Crystal; Symmetry; System; Theory; Remark; Result; experimental value
Ga6N2PAs3; P3m1; -; HSE06; doubtful: it includes the strain energy of another functional's geometry; formation energy -0.2 eV/atom; -
TiRuRhIn; F-43m; -; PBEsol; -; mean Fermi velocity 3.370 10⁵ m/s; -
BiAuS2; R-3m; -; r2SCAN+D4; -; volume 28 Å³/atom; -
ordered Al0.5In0.5P0.25As0.25Sb0.5; Fmm2; +2% uniaxial strain along [100], other dimensions held; PBEsol; -; calculated band gap 0.3 eV; -
CdPdYGe2; I-4m2; -; PBEsol; -; lowest optical phonon at the zone centre (negative if imaginary) 72.50 cm⁻¹; -
MnRb2I4; I4/mmm; -2.25% biaxial strain in the (001) plane; PBEsol+DMFT; -; "largest lasting moment of a d shell in the paramagnet 4.850 μB; largest instantaneous moment of a d shell 4.864 μB"; -
AuIn2; Fm-3m; -; rSCAN; -; volume 24 Å³/atom; volume 22.91 Å³/atom (diffraction)
CuPt-ordered Ga0.5Al0.5As; R3m; at 1.5 GPa; r2SCAN; -; "lattice constant a 3.986 Å; lattice constant c 19.52 Å; density 4.573 g/cm³; mean distance to the nearest neighbour 2.440 Å; shortest distance from Ga to its first shell of neighbours 2.442 Å; longest distance from Ga to its first shell of neighbours 2.443 Å"; -
AgAlS2 (silver aluminium sulfide); R-3m; -; DSH; -; calculated band gap 3.0 eV; AgAlS2 (chalcopyrite, I-42d): band gap 3.13 eV
PdNb2S4Se2; C2/m; -; r2SCAN+D3(BJ); -; "lattice constant a 12.14 Å; lattice constant b 3.301 Å; lattice constant c 9.952 Å; density 5.303 g/cm³; mean distance to the nearest neighbour 2.425 Å; β of the conventional cell 114.8 °"; -
CrSbF6; R-3; -; OFR2; -; net magnetic moment 0.4 μB/atom; -
Ga3AlCaO7; P1; +1% uniaxial strain along [010]; CHGNet 0.3.0 (machine-learned potential); without LO-TO splitting; highest zone-center phonon frequency 796 cm-1; -
Cu2ZnSnSe4; I-42m; -2.4% uniaxial strain along [110]; vdW-DF-C09; -; "energy relative to the unstrained cell 2.508 meV/atom; uniaxial stress, positive in tension -1.433 GPa"; -
Zr3Se4Te2; P3m1; -; r2SCAN+D3(BJ); -; formation energy -1.4 eV/atom; -
Cd2HgS2Te; P3m1; -; HSE06; doubtful: the gap is so narrow that the bands may be inverted; hole mass (harmonic mean over directions) 0.161 m_e; -
CuNiPtHf; Pmmm; -; HSE06; -; volume 14 Å³/atom; -
Ga2Ir2YMg; P-3m1; -; HSE06; -; volume 18 Å³/atom; -
InAuTi; F-43m; -; LDA; without LO-TO splitting; highest zone-center phonon frequency 210 cm-1; -
HgNa4Sb2; R-3m; -; PET-OMAD-S+D3(BJ) (machine-learned potential); without LO-TO splitting; highest zone-center phonon frequency 201 cm-1; -
HfSiO4; I41/amd; -; optB88-vdW; -; volume 11 Å³/atom; volume 10.73 Å³/atom (diffraction)
ZnAu2Sc; P4/mmm; -; PBEsol; -; "lowest optical phonon at the zone centre (negative if imaginary) 63.59 cm⁻¹; resistivity from phonons at 300 K (in the basal plane) 16.20 μΩ cm; resistivity from phonons at 300 K (along c) 19.14 μΩ cm; electron-phonon coupling constant λ 0.505; electrons' mean free path at 300 K 6.535 nm"; -
Li2ScYSe4; P2/m; -; r2SCAN; -; "lowest optical phonon at the zone centre (negative if imaginary) 78.33 cm⁻¹; mean electronic relative permittivity 6.539; long-wavelength refractive index (mean over directions) 2.557"; -
GaFeSi; F-43m; on the lattice of FeGaGe; PBEsol+SOC; -; "density of states within about 0.2 eV of the Fermi level 0.852 states/eV per atom; largest spin moment on one atom 0.001 μB"; -
Al3ScGeO8; Cm; -; PBEsol; -; bulk modulus 167 GPa; -
zinc-blende aluminium phosphide; -; +1% biaxial strain in the (110) plane; SevenNet-0 (machine-learned potential); -; "energy relative to the unstrained cell 1.811 meV/atom; mean in-plane stress, positive in tension 1.409 GPa"; -
Sn7STe6; R-3m; -; HSE06; doubtful: the gap is so narrow that the bands may be crossed or inverted; calculated smallest direct gap 0.151 eV; -
Bi3Zn4Ba2P; C222; -; r2SCAN; -; "density 7.519 g/cm³; mean distance to the nearest neighbour 2.842 Å; lattice constant a 6.855 Å; lattice constant b 10.58 Å; lattice constant c 7.272 Å; mean distance from Bi to its 4 nearest neighbours 2.966 Å"; -
PdMgSrGe2; I-4m2; +1.5% shear strain between [100] and [001]; PBEsol; -; lowest optical phonon at the zone centre (negative if imaginary) 87.50 cm⁻¹; -
ilmenite-type zinc metasilicate; R-3; -1.5% uniaxial strain along [1-100]; MS1; doubtful: the cell isn't fully relaxed; calculated band gap 4.2 eV; -
Be3CdTe4; P-43m; -; SCAN0; -; volume 25 Å³/atom; -
ZnCaO2; P3_121; -; r2SCAN+D3(BJ); -; formation energy -2.4 eV/atom; -
YIn5O9; Cm; -; r2SCAN; -; volume 13 Å³/atom; -